Simulation summary

According to r²SCAN, Hg1 Te2 Zn1 in R3m (remark: doubtful: it includes the strain energy of another functional's geometry) has a formation energy from the elements of -0.37 eV/atom.
According to DFT-LDA, Sn1 Te2 Zn1 in R3m (remark: doubtful: it includes the strain energy of another functional's geometry) has a formation energy from the elements of -0.11 eV/atom.
According to MACE-MPA-0 (machine-learned potential), LuScSi2O7 in C2 has a formation energy from the elements of -3.39 eV/atom.
According to DFT-LDA, Nb1 Te8 W3 in Pm (remark: doubtful: it includes the strain energy of another functional's geometry) has a formation energy from the elements of -0.20 eV/atom.
At the GGA-PBEsol level, Au3 Ga4 In2 in P-3m1 shows a formation energy from the elements of -0.26 eV/atom.
At the MACE-MPA-0+D3(BJ) (machine-learned potential) level, Mg1 O2 Zn1 in C2/m shows a formation energy from the elements of -2.23 eV/atom.
When AlN (P63mc) is measured, the formation enthalpy is -75 kcal/mol (298 K). At the PBE+D3(BJ) level, layered hexagonal AlN (remark: doubtful: it includes the strain energy of another functional's geometry) shows a formation energy from the elements of -1.40 eV/atom.
According to PBEsol+D3, a sheet of β-InSe in P63/mmc (1 layer) has a formation energy from the elements of -0.44 eV/atom.
According to r²SCAN+SOC, WMo2AlN4 in Cm (remark: doubtful: it includes the strain energy of another functional's geometry) has a formation energy from the elements of -0.48 eV/atom.
According to GGA-PBEsol, Al3 B1 N4 in P-43m has a formation energy from the elements of -1.25 eV/atom.
According to BLYP, TaNbN2 in C2 (remark: doubtful: it includes the strain energy of another functional's geometry) has a formation energy from the elements of -1.30 eV/atom.
According to GGA-PBE, Ga1 P1 Ru2 in P2_1 has a formation energy from the elements of -0.41 eV/atom.
According to r²SCAN, luzonite AlGa3As4 in P-43m has a formation energy from the elements of -0.50 eV/atom.
As measured, LiTaO3 (rhombohedral, R3c) has a formation enthalpy of -1416 kJ/mol (powder, 298 K, oxide melt solution calorimetry with thermochemical cycle). According to MACE-MPA-0 (machine-learned potential), LiTaO3 in R-3c has a formation energy from the elements of -2.86 eV/atom.
According to PET-MAD-S 1.6 (machine-learned potential), CdHgZr2S6 in R32 has a formation energy from the elements of -1.22 eV/atom.
According to optB88-vdW, Ge2BiSb3Te5Se3 in Cm (remark: doubtful: it includes the strain energy of another functional's geometry) has a formation energy from the elements of -0.07 eV/atom.
At the r²SCAN level, Ag1 Fe3 in Pm-3m (remark: doubtful: it includes the strain energy of another functional's geometry) shows a formation energy from the elements of 0.35 eV/atom.
According to GGA-PBEsol, Y2BiSb3O8Br2 in I4mm has a formation energy from the elements of -2.08 eV/atom.
According to PET-MAD-S 1.6 (machine-learned potential), Hg3 S2 Se2 Zn1 in Pm has a formation energy from the elements of -0.40 eV/atom.
At the MACE-MPA-0 (machine-learned potential) level, O6 Sn1 Sr2 Ti1 in P4/mmm shows a formation energy from the elements of -2.81 eV/atom.
According to revPBE, Co2 S6 Ta9 in P-62m has a formation energy from the elements of -0.73 eV/atom.
According to PBE+D3(BJ), Cl4 Mg1 Zn1 in C2/m has a formation energy from the elements of -1.62 eV/atom.
According to MACE-MPA-0 (machine-learned potential), a sheet of Ge1 Se1 Sn1 Te3 has a formation energy from the elements of -0.06 eV/atom.
Measurements on ScH2 (Fm-3m) find a formation enthalpy of -200 kJ/mol. According to r²SCAN, fcc ScH2 has a formation energy from the elements of -0.75 eV/atom.